First-principles data

Calculations on Sn₂CGe (space group P3m1) with PBE+D3(BJ) yield an average DOS within approximately ±0.2 eV of the Fermi level of 0.157 states/eV per atom. With DFT-LDA, we obtain for FeAlNP (space group P3m1) (constrained to the FeAlNAs lattice) an average DOS within approximately ±0.2 eV of the Fermi level of 0.799 states/eV per atom, an average vF of 2.482 10⁵ m/s, a spin polarization around the Fermi energy of -39.98 % and a maximum local spin moment of 3.028 μ_B. Calculations on AsGaSe₂Te (space group R3m) with optB88-vdW yield an average DOS within approximately ±0.2 eV of the Fermi level of 0.096 states/eV per atom. With BLYP, we obtain for AgAlTe2 (space group P3m1) an average DOS within approximately ±0.2 eV of the Fermi level of 0.187 states/eV per atom and an average vF of 2.575 10⁵ m/s. With rSCAN, we obtain for TiAg (space group P4/nmm) (constrained to the TiCu lattice) an average DOS within approximately ±0.2 eV of the Fermi level of 0.438 states/eV per atom and an average vF of 4.956 10⁵ m/s. Calculations on C15 ZrCo2 (space group Fd-3m) with DFT (PBE) yield an average DOS within approximately ±0.2 eV of the Fermi level of 1.305 states/eV per atom. Calculations on C15 CaNi2 (space group Fd-3m) (-1.2% biaxial strain in the (001) plane) with DFT (PBE) yield an average DOS within approximately ±0.2 eV of the Fermi level of 0.918 states/eV per atom, a strain-induced change in total energy of 2.223 meV per atom and a mean in-plane stress (negative in compression) of -1.782 GPa. Calculations on fcc Ti with r2SCAN meta-GGA yield an average DOS within approximately ±0.2 eV of the Fermi level of 1.507 states/eV per atom and an average vF of 3.659 10⁵ m/s. Calculations on PtAgCu (space group Imm2) (at 3 GPa) with DFT-LDA yield an average DOS within approximately ±0.2 eV of the Fermi level of 0.384 states/eV per atom and an average vF of 7.043 10⁵ m/s. With DFT (PBE), we obtain for AgCuAl₂ (space group R3m) (under biaxial strain of -2% in the (112̄0) plane) an average DOS within approximately ±0.2 eV of the Fermi level of 0.305 states/eV per atom, a strain-induced change in total energy of 6.460 meV per atom and a mean in-plane stress (negative in compression) of -2.869 GPa. Calculations on TaMnNiAl (space group F4̄3m) (constrained to the TaMnIrAl lattice) with RPBE yield an average DOS within approximately ±0.2 eV of the Fermi level of 0.847 states/eV per atom, an average vF of 2.666 10⁵ m/s and a maximum local spin moment of 0.005 μ_B. Calculations on ζ′-Ag₂Ga with rev-vdW-DF2 yield an average DOS within approximately ±0.2 eV of the Fermi level of 0.294 states/eV per atom. Calculations on Mg3Au (space group P63/mmc) with LAK (remark: doubtful) yield an average DOS within approximately ±0.2 eV of the Fermi level of 0.281 states/eV per atom. Calculations on a 2D slab of CoSb₂S₄ with DFT (PBEsol) yield an average DOS within approximately ±0.2 eV of the Fermi level of 0.423 states/eV per atom, a spin polarization around the Fermi energy of 77.85 % and a maximum local spin moment of 0.897 μ_B. Calculations on GeTe₂ (space group P4₂/mnm) with DFT (PBE) yield an average DOS within approximately ±0.2 eV of the Fermi level of 0.919 states/eV per atom. Calculations on MnCo (space group P6̄m2) (ε_[0001] = +1.5%, uniaxial) with DFT (PBEsol) yield an average DOS within approximately ±0.2 eV of the Fermi level of 1.335 states/eV per atom, an average vF of 3.155 10⁵ m/s, a strain-induced change in total energy of 3.545 meV per atom and a uniaxial normal stress (compression negative) of 7.598 GPa. Calculations on PbHf₃C₂Ge₂ (space group Cmm2) with r2SCAN meta-GGA yield an average DOS within approximately ±0.2 eV of the Fermi level of 0.538 states/eV per atom. Calculations on Ti3Sn (space group Cmcm) (+1% biaxial strain in the (010) plane) with DFT (PBE) yield an average DOS within approximately ±0.2 eV of the Fermi level of 1.046 states/eV per atom, a strain-induced change in total energy of 1.752 meV per atom and a mean in-plane stress (negative in compression) of 1.560 GPa. With AM05, we obtain for TaWCr₂P₄ (space group Amm2) (shear strain of +6.75% between the [100] and [010] directions) an average DOS within approximately ±0.2 eV of the Fermi level of 0.453 states/eV per atom, a strain-induced change in total energy of 37.95 meV per atom and a shear component of the stress tensor of 13.36 GPa. Calculations on TaNbC₂ (space group P6̄m2) (at a pressure of 10 GPa) with r2SCAN meta-GGA yield an average DOS within approximately ±0.2 eV of the Fermi level of 0.408 states/eV per atom and an average vF of 6.431 10⁵ m/s. With DFT-LDA, we obtain for Ti₃MoSi₃Ge (space group Pmm2) an average DOS within approximately ±0.2 eV of the Fermi level of 0.603 states/eV per atom. With DFT (PBE), we obtain for TaVRe₂ (space group P2/m) (constrained to the TaNbRe₂ lattice) an average DOS within approximately ±0.2 eV of the Fermi level of 0.609 states/eV per atom and an average vF of 5.051 10⁵ m/s. Calculations on Hf₂ZrNbN₄ (space group Cmmm) (ε_[001] = -3%, uniaxial) with r2SCAN meta-GGA yield an average DOS within approximately ±0.2 eV of the Fermi level of 0.340 states/eV per atom, a strain-induced change in total energy of 12.51 meV per atom and a uniaxial normal stress (compression negative) of -11.76 GPa. Experiment gives Ni (Fm-3m) an ordered moment of 0.6 μB (for Ni, reduced to saturation at 0 K). With DFT (PBEsol), we obtain for body-centered cubic Ni an average DOS within approximately ±0.2 eV of the Fermi level of 1.693 states/eV per atom, an average vF of 2.658 10⁵ m/s, a spin polarization around the Fermi energy of -57.97 % and a maximum local spin moment of 0.541 μ_B.